## hexagonal boron nitride, uniaxially strained by +1.6% along [1-100], zero transverse strain
rev-vdW-DF2 results
calculated smallest direct gap: 3.444 eV
measured: BN (hexagonal (h-BN), P63/mmc): smallest direct gap 6.45 eV (film, doped, 300 K, photocurrent excitation spectroscopy)